First-principles data

We ran DFT-PBEsol on intermetallic LaMn4Zn8 (space group I4/mmm) (on the lattice of LaMn4Al8) and found that its calculated energy band gap is 0.0 eV. When magnesium zinc fluoride (MgZnF4) (space group Cmmm) is calculated with TPSS, the calculated energy band gap is 5.3 eV. We ran WC on CaAl2HfO6 (space group Imm2) (at 12 GPa) and found that its calculated energy band gap is 4.1 eV. We ran DFT-PBEsol on In3SbS3 (space group R3c) and found that its calculated energy band gap is 0.9 eV. When VWO4 (space group Cmmm) (at 5 GPa) is calculated with optB86b-vdW+U, the calculated energy band gap is 0.0 eV. When Na3B2Ta2NbO12 (space group Amm2) is calculated with DFT-r2SCAN, the calculated energy band gap is 2.8 eV. In experiments on LaCuOSe (P4/nmm), the band gap is 2.8 eV (powder, diffuse reflectance absorption edge). We ran HSEsol on LaCuOSe (space group P4/nmm) and found that its calculated energy band gap is 2.7 eV. When W2Mo2SeTe7 (space group Pm) is calculated with rev-vdW-DF2, the calculated energy band gap is 0.0 eV. When Ga3PAs2 (space group P3m1) (+2.25% shear strain between [1-100] and [0001]) is calculated with WC, the calculated energy band gap is 0.6 eV. We ran PBE+D3(BJ) on lithium yttrium zinc phosphide (LiYZn6P5) (space group I4mm) (at 0.5 GPa) and found that its calculated energy band gap is 0.0 eV. Experiment gives CrSi2 (P6222) a band gap of 0.35 eV (C40, thermal gap, resistivity and Hall effect). We ran DFT-r2SCAN on C40 CrSi2 (space group P6222) and found that its calculated energy band gap is 0.6 eV. Measurements on unstrained KBiS2 (R-3m) find a band gap of 1.55 eV (powder, diffuse reflectance). We ran PBE0@PBE on KBiS2 (space group R-3m) (on the lattice of TlBiS2) and found that its calculated energy band gap is 2.7 eV. When titanium tantalum niobium carbide (TiTaNbC3) (space group P-3m1) (at 2 GPa) is calculated with DFT (LDA), the calculated energy band gap is 0.0 eV. We ran HSE06@PBE on In3GaP2As2 (space group Amm2) and found that its calculated energy band gap is 0.8 eV. When Sc2GaN3 (space group C2/m) is calculated with DFT (LDA), the calculated energy band gap is 0.6 eV. We ran SCAN on magnesium zinc aluminum oxide (MgZnAl4O8) (space group F-43m) and found that its calculated energy band gap is 4.9 eV. When Zn4S3Se (space group P3m1) (+0.5% biaxial strain in the (11-20) plane) is calculated with HSE06@PBE, the calculated energy band gap is 2.7 eV. When MgO (Fm-3m) is measured, the band gap is 7.6 eV. When h-MgO (space group P63/mmc) is calculated with GW (G0W0@PBE), the calculated energy band gap is 5.8 eV. Experimentally, unstrained HfSiO4 (amorphous) has a band gap of 6.0 eV. We ran GW (G0W0@PBE) on HfSiO4 (space group I-4m2) (on the lattice of HfTiO4) and found that its calculated energy band gap is 5.1 eV. When mercury zinc sulfide (HgZnS2) (space group P3m1) (-0.8% biaxial strain in the (0001) plane) is calculated with DFT (LDA) (remark: doubtful: the gap is so narrow that the bands may be crossed or inverted), the calculated energy band gap is 0.1 eV. We ran HSE06@PBE on Mg3PAs (space group Cmme) (-1% biaxial strain in the (100) plane) and found that its calculated energy band gap is 1.3 eV. When TiSn3S3Se5 (space group Pm) is calculated with DFT-HSE06 (remark: doubtful: so small a gap may close between the k-points), the calculated energy band gap is 0.0 eV. We ran DFT-r2SCAN on Pb2SnHf3O9 (space group P-3m1) and found that its calculated energy band gap is 2.6 eV. We ran DFT-HSE06 on sinoite (disilicon dinitride oxide) and found that its calculated energy band gap is 6.6 eV.